Formula, Symmetry, Method, Volume [Å³ per atom], expt.
cubic ordered Sn₀.₆₂₅Ge₀.₃₇₅, "P-43m, cubic", PET-MAD-S 1.6 (machine-learned potential), 30.7, -
cubic Al₄As₃N, "Pm-3m, cubic", PET-OMAD-S (machine-learned potential), 15.9, -
monoclinic scandium aluminum indium nitride Sc₃Al₂InN₆, "Cm, monoclinic", r2SCAN, 10.7, -
monoclinic SnSSe, "Cm, monoclinic", PBEsol+D3(BJ), 22.9, -
tetragonal Hf₃CN₂, "I4/mmm, tetragonal", PBE, 12.0, -
orthorhombic titanium iridium silicide TiIrSi₂, "Pmc2₁, orthorhombic", PBEsol, 13.9, -
In6AlGaP8, Pm, MACE-MPA-0 (machine-learned potential), 25.2, -
silver (Ag), -, SCC-DFTB (tight binding), 19.3, volume = 16.87 Å³/atom (diffraction)
Cd2Zn2SSe3, Pm, PBE, 25.6, -
trigonal ordered Sc₀.₅Al₀.₅N, "P3m1, trigonal", PBEsol, 12.2, -
tetragonal aluminum scandium indium nitride AlSc₂InN₄, "I4/mmm, tetragonal", SevenNet-l3i5 (machine-learned potential), 11.2, -
CoP, Pnma, PBEsol, 11.1, volume = 11.66 Å³/atom (diffraction)
cubic scandium nitride, -, r2SCAN, 11.4, volume = 10.94 Å³/atom (diffraction)
Pt6Se5STe6, P31m, PBE+D3(BJ), 21.5, -
tetragonal LaSH, "P4/nmm, tetragonal", PBE, 18.2, -
monoclinic Si₆GeC₅, "C2, monoclinic", PET-OMat-S (machine-learned potential), 12.2, -
AuCu4Al5, Cm, r2SCAN, 14.4, -
monoclinic Pt₂PdLi₂SN₈, "C2/m, monoclinic", PBE, 11.0, -
orthorhombic yttrium indium scandium nitride YInSc₄N₆, "Cmmm, orthorhombic", LDA, 11.7, -
rhombohedral cobalt aluminide (CoAl), "R-3m, rhombohedral", PBE, 12.4, -
trigonal HfSTe, "P3m1, trigonal", PBE+D3(BJ), 25.1, -
NiB, Cmcm, PBEsol, 7.9, volume = 8.02 Å³/atom (diffraction)
rock-salt ZrN, Fm-3m, r2SCAN+SOC, 12.1, volume = 11.99 Å³/atom (diffraction)
monoclinic gallium(III) sulfide, -, PET-MAD-S 1.6+D3(BJ) (machine-learned potential), 21.3, "volume = 21.34 Å³/atom (294 K, diffraction)"